Formula	Symmetry	System	Method	Remark	Debye temperature Θ_D from the average sound velocity [K]	lab value
WC-type tantalum carbide	-	-	DFT-PBEsol	-	477.0	TaC (Fm-3m): Debye temperature 616 K (calorimetric, per gram-atom basis, average or preferred value, low-temperature heat capacity)
MgZrPd2	I4mm	-	EAM (force field)	-	243.6	-
TaAg2	Immm, no. 71	-	DFT-PBEsol	-	258.8	-
CrRhPd6	P4/mmm, no. 123	-	DFT-PBEsol	doubtful	356.9	-
Sc2SbS	R-3m, no. 166	at the lattice parameters of Sc2BiS	DFT-HSE06	-	389.8	-
V11Co	Immm, no. 71	-	DFT-PBEsol	-	391.9	-
Gd3ZrO	P-4m2, no. 115	-	DFT-PBEsol	-	255.5	-
Ba2Rh2Zn	C2/c, no. 15	-	PET-MAD-S 1.6 (machine-learned potential)	-	178.2	-
In3Ga2N2As3	Cm	-	MACE-MPA-0 (machine-learned potential)	-	261.0	-
Mg3CdHgSeTe4	Cm	-	DFT-r2SCAN	-	175.8	-
BaNiPb2	Cmcm	-	DFT-HSE06	-	177.8	-
Y2S3	P21/m	on the lattice of Bi2S3	DFT-PBEsol	-	257.6	-
Li6MoO6	R-3	-	DFT-r2SCAN	-	601.3	-
rutile niobium dioxide	-	-	PET-OMat-S (machine-learned potential)	-	591.2	NbO2 (I41/a): Debye temperature 597 K (from elastic constants, from low-temperature ultrasonic elastic constants)
ScSi2	Cmcm	-	DFT-r2SCAN	-	607.4	-
ordered ScSi0.25Ge0.75	Cm, no. 8	-	DFT-r2SCAN	-	470.1	-
Pt3Ag5	Cmmm, no. 65	-	DFT-r2SCAN	-	212.5	-
Ti3MoAl2	Cmmm	-	DFT-r2SCAN	-	480.6	-
NbVIr10	C2/m	-	DFT-PBEsol	-	453.8	-
Sc5Ga4	C2/m, no. 12	-	DFT-PBEsol	-	338.5	-
Na2SnBr4	Cmmm, no. 65	-	WC	-	149.2	-
Ag7Pb3	C2/m, no. 12	-	DFT-PBEsol	-	143.8	-
Mg3Zn3S4Se2	P3m1, no. 156	-	DFT-PBEsol	-	294.2	-
Sc4SnAsTe2	P2/m, no. 10	-	DFT-HSE06	-	328.3	-
BaFePtP2	F222, no. 22	-	MACE-MPA-0 (machine-learned potential)	-	275.0	-
Au2Ag6P	Immm, no. 71	-	DFT-PBEsol	-	204.6	-
SrCuBi	P-6m2, no. 187	-	DFT-PBEsol	-	213.4	-
MgZnMo2O8	P2, no. 3	-	DFT-PBEsol	-	435.9	-
Sr2CdZnO2Te2	P3m1, no. 156	-	DFT-PBEsol	-	236.8	-
Al2SSe2	Cc, no. 9	-	DFT-PBEsol	-	289.4	-
HfZr2Pt4Ge4	Immm, no. 71	-	DFT-r2SCAN	-	306.3	-
Pt6Cu2Zn	Fmmm, no. 69	-	DFT-r2SCAN	-	279.4	-